## dicalcium germanide (P6₃/mmc)
PBEsol results
electronic density of states near the Fermi level (within about 0.2 eV): 0.087 states/eV per atom

## hafnium nickel silicide HfNi₂Si₂ (I4/mmm), -1% biaxial strain parallel to (001)
r2SCAN results
electronic density of states near the Fermi level (within about 0.2 eV): 0.518 states/eV per atom
strain energy: 2.033 meV atom⁻¹
average in-plane normal stress (+ tensile, − compressive): -2.465 GPa

## LaPd2Sb2 (P4/nmm)
r2SCAN results
electronic density of states near the Fermi level (within about 0.2 eV): 0.348 states/eV per atom

## rhenium boride Re₃B (Cmcm), under an applied pressure of 9 GPa
AM05 results
electronic density of states near the Fermi level (within about 0.2 eV): 0.534 states/eV per atom

## PbGeCSe (P3m1)
rev-vdW-DF2 results
electronic density of states near the Fermi level (within about 0.2 eV): 0.361 states/eV per atom
mean Fermi speed: 7.789 10⁵ m/s

## lead magnesium sulfide PbMgS₂ (P6̄m2)
rVV10 results
remark: doubtful
electronic density of states near the Fermi level (within about 0.2 eV): 0.240 states/eV per atom

## AuAg3 (Cmmm), +3% uniaxial strain along [001], other dimensions held
PBE results
electronic density of states near the Fermi level (within about 0.2 eV): 0.286 states/eV per atom
axial stress under uniaxial loading (tensile positive): 4.121 GPa

## ordered Zr₀.₅Ti₀.₅Se₂ (I4̄m2), +3% strain along [100], no Poisson relaxation
PBE results
remark: doubtful
electronic density of states near the Fermi level (within about 0.2 eV): 0.205 states/eV per atom

## PdMn intermetallic (Pm3̄m), cell parameters taken from NiMn
revPBE results
electronic density of states near the Fermi level (within about 0.2 eV): 0.633 states/eV per atom
mean Fermi speed: 5.341 10⁵ m/s
electron spin polarization in an energy window around E_F: -45.63 %
largest atomic spin magnetic moment: 3.761 Bohr magnetons
expt.: unstrained PdMn (P4/mmm): ordered moment = 4.4 μB (for Mn, neutron diffraction)

## TiTaSiGe (Pmmm), +1% biaxial strain parallel to (001)
TPSS results
electronic density of states near the Fermi level (within about 0.2 eV): 0.472 states/eV per atom

## PtCu₆ intermetallic (R3̄m), under an applied pressure of 10 GPa
WC results
electronic density of states near the Fermi level (within about 0.2 eV): 0.308 states/eV per atom

## GaBSb2 (P3m1)
WC results
electronic density of states near the Fermi level (within about 0.2 eV): 0.106 states/eV per atom

## Ti₃VSi₂Ge₂ (Pmmm), -1.6% biaxial strain parallel to (001)
PBE results
remark: doubtful: the average over energy may be far from the value at the Fermi level itself, and can even change the other way
electronic density of states near the Fermi level (within about 0.2 eV): 0.674 states/eV per atom

## rock-salt AlAs (Fm-3m)
LDA results
electronic density of states near the Fermi level (within about 0.2 eV): 0.391 states/eV per atom
mean Fermi speed: 7.550 10⁵ m/s

## AuIn3PAs3 (Amm2)
PBE results
electronic density of states near the Fermi level (within about 0.2 eV): 0.358 states/eV per atom

## CaF2-type platinum dialuminide, -1% biaxial strain parallel to (001)
PBEsol+SOC results
electronic density of states near the Fermi level (within about 0.2 eV): 0.392 states/eV per atom
mean Fermi speed: 9.401 10⁵ m/s

## η-AuSn₄ (Ccce)
vdW-DF results
remark: doubtful
electronic density of states near the Fermi level (within about 0.2 eV): 0.515 states/eV per atom

## yttrium vanadium oxide YVO₃ (Imma), -1% uniaxial strain parallel to [010]
PBE results
electronic density of states near the Fermi level (within about 0.2 eV): 0.538 states/eV per atom
electron spin polarization in an energy window around E_F: 99.94 %
largest atomic spin magnetic moment: 1.762 Bohr magnetons
expt.: unstrained YVO3 (low-temperature perovskite phase (below 75 K), Pnma): ordered moment = 1.72 μB (single crystal, for V, neutron diffraction magnetic refinement)

## In₂SbBi (P4mm), +2.4% biaxial strain parallel to (110)
PBE+D3(BJ) results
remark: doubtful
electronic density of states near the Fermi level (within about 0.2 eV): 0.315 states/eV per atom
strain energy: 6.718 meV atom⁻¹

## CoNi₃Ge₂Si₂ (Pm), -1.5% uniaxial strain parallel to [010]
PBEsol results
electronic density of states near the Fermi level (within about 0.2 eV): 0.292 states/eV per atom
strain energy: 0.349 meV atom⁻¹
axial stress under uniaxial loading (tensile positive): -0.513 GPa

## vanadium molybdenum selenide VMoSe₄, 2D sheet, cell parameters taken from WMoSe₄
PBEsol results
electronic density of states near the Fermi level (within about 0.2 eV): 0.683 states/eV per atom
largest atomic spin magnetic moment: 0.009 Bohr magnetons

## ordered Sn₀.₅Ge₀.₅Se₂ (P2/m), +3% biaxial strain parallel to (100), zero out-of-plane strain
PBE+D3(BJ) results
remark: doubtful
electronic density of states near the Fermi level (within about 0.2 eV): 0.152 states/eV per atom
strain energy: 17.32 meV atom⁻¹

## C15b MgCu₄Sn
PBEsol results
electronic density of states near the Fermi level (within about 0.2 eV): 0.151 states/eV per atom

## tungsten rhenium sulfide WReS₄ (P6̄m2), under an applied pressure of 4.5 GPa
optB88-vdW results
electronic density of states near the Fermi level (within about 0.2 eV): 0.542 states/eV per atom
largest atomic spin magnetic moment: 0.000 Bohr magnetons

## TiNb₃CN₃ (P4/mmm), -1% biaxial strain parallel to (001)
r2SCAN results
remark: doubtful: the k-mesh, or the interpolation on it, may be too coarse
electronic density of states near the Fermi level (within about 0.2 eV): 0.454 states/eV per atom

## δ-niobium nitride
r2SCAN results
remark: doubtful
electronic density of states near the Fermi level (within about 0.2 eV): 0.435 states/eV per atom

## HfPd4AuZn2 (R-3m)
PBEsol results
electronic density of states near the Fermi level (within about 0.2 eV): 0.502 states/eV per atom

## iridium silicide IrSi₂ (Fm3̄m), -2.4% uniaxial strain parallel to [001]
rSCAN results
electronic density of states near the Fermi level (within about 0.2 eV): 0.320 states/eV per atom
mean Fermi speed: 8.570 10⁵ m/s

## tungsten aluminum nitride WAlN₂ (P3m1), +2.4% biaxial strain parallel to (0001), zero out-of-plane strain
PBEsol results
electronic density of states near the Fermi level (within about 0.2 eV): 0.704 states/eV per atom
mean Fermi speed: 2.373 10⁵ m/s
strain energy: 19.49 meV atom⁻¹
average in-plane normal stress (+ tensile, − compressive): 11.72 GPa

## ordered Nb₀.₅Ta₀.₅SeTe (P6̄m2), under an applied pressure of 3 GPa
PBEsol results
electronic density of states near the Fermi level (within about 0.2 eV): 1.039 states/eV per atom

## AgInAu₂Sn intermetallic (P3m1), under an applied pressure of 4 GPa
r2SCAN results
electronic density of states near the Fermi level (within about 0.2 eV): 0.296 states/eV per atom

## WSnSe4 (P3m1)
rVV10 results
electronic density of states near the Fermi level (within about 0.2 eV): 0.326 states/eV per atom